Computed values

RbBi2 (Fd-3m) was studied in PBEsol, where its bulk modulus B0 equals 32 GPa.

CaTiCd4Sb4 (P2/m) (-2.4% uniaxial strain along [010]) was studied in PBE, where its total magnetic moment per atom equals 0.19 μB/atom.

In experiments on BiISe (Pnma), a = 8.697, b = 4.221, c = 10.574 Å (293 K, diffraction, on the paper's own axes). In experiments on unstrained BiISe (Pnma), the density is 7.16 g/cm³ (298 K, X-ray). orthorhombic BiISe (Pnma) (+1.6% uniaxial deformation along [010]) was studied in PBE+D3(BJ), where its cell parameter a equals 8.645 angstrom, its b lattice parameter equals 4.276 angstrom, its unit-cell parameter c equals 10.41 angstrom, its mass per unit volume equals 7.163 g/cm^3, its ⟨dNN⟩ equals 2.914 angstrom and its d_min(Bi–first shell) equals 2.749 angstrom.

monoclinic ordered Zr0.5Ti0.5O2 (Pc) (+1.5% uniaxial deformation along [100]) was studied in PBEsol, where its V/N equals 10.9 Å^3/atom.

Within rev-vdW-DF2, monoclinic Cl2Mn (C2/m) is found to have a V/N of 22.2 Å^3/atom.

Within PBEsol, hexagonal FeSb2Sc6 (P-62m) (-3% biaxial strain in (0001), no Poisson relaxation) is found to have a density of states within about 0.2 eV of the Fermi energy of 0.914 states/eV per atom, an energy relative to the unstrained structure of 25.94 meV/atom and a mean in-plane normal stress in the tension-positive convention of -6.910 GPa.

trigonal C6Cr2NbTa3 (P3) was studied in PBE, where its density of states within about 0.4 eV of the Fermi energy equals 0.472 states/eV per atom.

hexagonal Ba2H3NO6 (P-62m) (under uniaxial strain of +2% in the [0001] direction, other dimensions fixed) was studied in PBE+D4 (remark: doubtful), where its orientationally averaged effective hole mass (harmonic average) equals 1.687 mₑ.

Within PBEsol, Ga2Al2GeO8 (C2/m) (+1% uniaxial strain along [010]) is found to have an orientationally averaged effective hole mass (harmonic average) of 2.801 mₑ, an energy relative to the unstrained structure of 1.043 meV/atom and a σ (uniaxial, tension positive) of 3.121 GPa.

Experimentally, Co (Fm-3m) has a volume of 11.17 Å³/atom (diffraction). Within r²SCAN, beta-Co is found to have a V/N of 10.8 Å^3/atom.

trigonal ordered WS0.75Se1.25 (P3m1) (P3m1 chemical order, 25% hetero-pairs) was studied in PBE (remark: doubtful: it includes the strain energy of another functional's geometry), where its relative energy vs. the P3m1 ordering with 30% heteroatomic pairs equals 3.745 meV/atom.

trigonal NbV2 (P-3m1) was studied in PBEsol (remark: doubtful: it includes the strain energy of another functional's geometry), where its E_f equals 0.35 eV atom⁻¹.

Within GW (G₀W₀@PBE), rhombohedral ordered Mg0.75Zn0.25O (R-3m) is found to have a theoretical electronic band gap of 5.14 eV.

tetragonal BaCaO6Ti2 (P4/mmm) was studied in r²SCAN, where its theoretical direct band gap equals 2.469 eV.

A sheet of ordered Sb2Se2.5S0.5 (uniaxial strain of +1.6% in the sheet plane, transverse to the shortest primitive vector) was studied in PBE0@PBE, where its theoretical electronic band gap equals 2.12 eV.

As measured, AlNi (Pm-3m) has a C44 of 116.8 GPa (single crystal). Within PBE, B2 AlNi is found to have a C13 of 138.9 GPa, a C33 of 203.0 GPa and a C44 of 117.9 GPa.

Within PBE, La2ScAlO6 (P4/mmm) is found to have an average electron effective mass of 0.66 mₑ.

hexagonal NNa3 (P6/mmm) (+1.12% shear deformation between [0001] and [1-100]) was studied in PBE+D3(BJ) (remark: doubtful), where its density of states within about 0.2 eV of the Fermi energy equals 0.089 states/eV per atom.

monoclinic Mg5O6Zn (C2/m) (-1.5% isotropic strain within the (010) plane) was studied in revPBE+D3(BJ), where its average electron effective mass equals 0.34 mₑ.

Within PBEsol, trigonal MoN2Ta (P-3m1) (+0.8% isotropic strain within the (10-10) plane) is found to have a theoretical electronic band gap of 0.00 eV.

Co22TlC6 (Fm-3m) was studied in PBE, where its E_f equals 0.24 eV atom⁻¹.

monoclinic ordered Ge0.5Sn0.5O (P2_1/m) was studied in LDA (remark: doubtful: it includes the strain energy of another functional's geometry), where its E_f equals -1.43 eV atom⁻¹.

Within PET-MAD-S 1.6 (machine-learned potential), rhombohedral H4ScZr (R-3m) is found to have a V/N of 9.2 Å^3/atom.

Within rSCAN, tetragonal N3Nb2Ti (I4/mmm) is found to have a density of states within about 0.2 eV of the Fermi energy of 0.466 states/eV per atom.